Computed values

With SevenNet-l3i5 (machine-learned potential), we obtain for ordered ScSe0.5S0.5 (No. 194) an average volume per atom of 19.2 Å3/atom.
With r2SCAN, we obtain for rubidium rhodium hydride (Rb3RhH6) (No. 225) an average volume per atom of 16.4 Å3/atom.
Calculations on RbAlSe2 (Ama2) with r2SCAN yield an average volume per atom of 35.5 Å3/atom.
With PET-OMAD-S (machine-learned potential), we obtain for Ca6AuAg (I4/mmm) an average volume per atom of 31.7 Å3/atom.
Experimentally, Gd2O2Te (I4/mmm) has a volume of 19.67 Å³/atom (diffraction). With MACE-MPA-0 (machine-learned potential), we obtain for Gd2O2Te (gadolinium oxytelluride) (No. 139) an average volume per atom of 20.0 Å3/atom.
With PBEsol, we obtain for InGa3AsSb3 (No. 160) an average volume per atom of 28.5 Å3/atom.
Calculations on LaLu3O6 (Cm) with r2SCAN+D4 yield an average volume per atom of 13.7 Å3/atom.
With PET-OMat-S (machine-learned potential), we obtain for indium gold bismuth antimonide (In2Au4BiSb) (No. 25) an average volume per atom of 24.5 Å3/atom.
Measurements on ZnWO4 (P2/c) find a volume of 11.03 Å³/atom (diffraction). Calculations on ZnWO4 (zinc tungsten oxide) (No. 14) with r2SCAN+rVV10 yield an average volume per atom of 11.0 Å3/atom.
Calculations on the Ga-Bi compound GaBi2 (No. 139) with MACE-MPA-0 (machine-learned potential) yield an average volume per atom of 27.5 Å3/atom.
With PBEsol, we obtain for zirconium titanium cobalt germanide (ZrTiCo2Ge2) (No. 31) an average volume per atom of 14.2 Å3/atom.
In the lab, In2W3O12 (Pbcn) shows a volume of 18.38 Å³/atom (diffraction). With HSE06, we obtain for orthorhombic indium(III) tungstate an average volume per atom of 19.1 Å3/atom.